## wurtzite GaP (P6_3mc, No. 186)
DFT-PBE results
harmonic average of the effective mass of holes over crystal directions: 0.241 m₀
lab value: GaP (phase not stated): hole mass = 0.6 m_e (4 K)

## Zr2AgCuSi4 (P-4m2, No. 115)
DFT-PBEsol results
cell parameter a: 3.717 angstrom
unit-cell parameter c: 9.168 angstrom
ρ_calc: 6.112 g/cm3
average nearest-neighbor distance: 2.610 angstrom
minimum first-shell distance around Si: 2.538 angstrom
longest Si–neighbour distance in the first coordination sphere: 2.802 angstrom

## Fe3Co2Mn (P4/mmm, No. 123), (001) plane strained biaxially by -1%
DFT-PBE results
mean atomic volume: 11.3 Å3/atom

## chalcopyrite CuGaSe2 (I-42d), -1% uniaxial strain along [001]
DFT-PBEsol results
frequency of the lowest Γ-point optical mode (negative values denote imaginary frequencies): 62.38 cm^-1

## TaCrP8 (C2, No. 5), (001) plane strained biaxially by -2%
PET-OMat-S (machine-learned potential) results
mean atomic volume: 15.6 Å3/atom

## Ta3Nb5N8 (P3m1), +1% uniaxial strain along [0001]
DFT-PBEsol results
electronic density of states near the Fermi level (within about 0.4 eV): 0.099 states/eV per atom
strain energy E_s: 2.445 meV atom⁻¹
axial stress under uniaxial loading (tensile positive): 7.568 GPa

## CaAl2Si2 (P-3m1, No. 164)
DFT-r2SCAN results
mean atomic volume: 21.1 Å3/atom
lab value: volume = 21.11 Å³/atom (diffraction)

## Ti (Fm-3m, No. 225)
GFN1-xTB (tight binding) results
VRH shear modulus G: 63.17 GPa
VRH-averaged elastic modulus E: 166.9 GPa
elastic stiffness coefficient c11: 226.3 GPa
elastic stiffness coefficient c12: 119.5 GPa
elastic stiffness coefficient c44: 70.66 GPa
lab value: Ti (P63/mmc): Young's modulus = 106 GPa (tensile); Ti (phase not stated): shear modulus = 44 GPa (298 K, from measured Young's modulus and Poisson's ratio, impulse excitation)

## Ge3Si (P6_3mc, No. 186), (0001) plane strained biaxially by -0.8%
DFT-PBEsol results
frequency of the lowest Γ-point optical mode (negative values denote imaginary frequencies): 49.32 cm^-1

## Zr (Fm-3m)
DFT-r2SCAN results
bulk elastic modulus: 90 GPa
lab value: Zr (P63/mmc): bulk modulus = 89 GPa

## PtHg3Se3Te (P4/mmm, No. 123)
PET-MAD-S 1.6 (machine-learned potential) results
frequency of the lowest Γ-point optical mode (negative values denote imaginary frequencies): -85.44 cm^-1

## Ag2AlInTe4 (I-4, No. 82)
DFT-r2SCAN results
electron band mass: 0.11 m₀

## ScB7N8 (P-6m2), on the lattice of AlB7N8
r²SCAN+SOC results
electronic density of states near the Fermi level (within about 0.4 eV): 0.064 states/eV per atom

## w-BN (P63mc), +1% uniaxial strain along [0001]
DFT-PBEsol results
strain energy E_s: 1.834 meV atom⁻¹
axial stress under uniaxial loading (tensile positive): 10.06 GPa

## chalcopyrite NaPN2 (I-42d, No. 122), (001) plane strained biaxially by -2.4%
DFT-PBEsol results
calculated bandgap: 4.57 eV

## Zn3PbSSe2Te (Pm, No. 6)
PBE0 results
calculated bandgap: 2.53 eV

## Al2AsSb (P-4m2, No. 115)
DFT-PBEsol results
frequency of the lowest Γ-point optical mode (negative values denote imaginary frequencies): 74.18 cm^-1

## tetragonal MoO2
DFT-HSE06 results
magnetic moment: 0.67 Bohr magnetons per atom

## Sc2Ag5Al (R-3m, No. 166), uniaxially strained by -1% along [11-20]
MACE-MPA-0 (machine-learned potential) results
mean atomic volume: 18.5 Å3/atom

## GeBi2Te4, sheet
HSE06@PBE results
E_vac − E_CBM: 3.93 eV

## NbAs (I4_1md, No. 109)
PET-OMat-S (machine-learned potential) results
elastic stiffness coefficient c44: 92.95 GPa
Poisson's ratio from the Hill-averaged bulk and shear moduli: 0.272
longitudinal sound velocity v_l (polycrystalline): 5.950 km/s
transverse wave speed c_T in a polycrystalline solid: 3.328 km/s
Debye characteristic temperature from elastic data: 421.9 K
lab value: Debye temperature = 450 K (Weyl semimetal phase, single crystal, calorimetric, thermal relaxation calorimetry)

## Pb4SSe3 (P4/mmm, No. 123)
HSE06@PBE results
calculated direct band gap: 0.469 eV

## Ti4Pt3NiGe4 (R3m), +1.5% biaxial strain in the (0001) plane
mBJ results
harmonic average of the effective mass of holes over crystal directions: 0.746 m₀

## SnGeO4 (Cmmm, No. 65), uniaxially strained by +1% along [100]
DFT-PBE results
frequency of the lowest Γ-point optical mode (negative values denote imaginary frequencies): 124.3 cm^-1

## MnTe (R-3m, No. 166)
PBEsol+U results
calculated bandgap: 0.22 eV
lab value: MnTe (NiAs type, P63/mmc): band gap = 1.3 eV

## B2 NiAl (Pm-3m, No. 221), (110) plane strained biaxially by -0.8%
PET-MAD-S 1.6 (machine-learned potential) results
frequency of the lowest Γ-point optical mode (negative values denote imaginary frequencies): 303.0 cm^-1

## Au2N3I (R-3m, No. 166)
SevenNet-l3i5 (machine-learned potential) results
remark: doubtful: it relaxed to a cell whose proportions differ from the given one's by over 8%
mean atomic volume: 17.4 Å3/atom

## Mo4SeTe7 (Pm, No. 6), (001) plane strained biaxially by -0.8%
rev-vdW-DF2 results
remark: doubtful
harmonic average of the effective mass of holes over crystal directions: 2.506 m₀

## rosiaite (PbSb2O6), (10-10) plane strained biaxially by +2.4%
DFT-r2SCAN results
mean atomic volume: 15.2 Å3/atom
lab value: unstrained PbSb2O6 (P-31m): volume = 14.54 Å³/atom (diffraction)

## SnSiO4 (Cmmm), -0.5% uniaxial strain along [001]
DFT-PBE results
strain energy E_s: 0.320 meV atom⁻¹
axial stress under uniaxial loading (tensile positive): -1.760 GPa

## zinc-blende SiGe
DFT (LDA) results
cell parameter a: 5.498 angstrom
ρ_calc: 4.026 g/cm3
average nearest-neighbor distance: 2.381 angstrom

## RuSi2 (Fm-3m, No. 225), fixed NiSi2 cell
vdW-DF-cx results
frequency of the lowest Γ-point optical mode (negative values denote imaginary frequencies): 346.7 cm^-1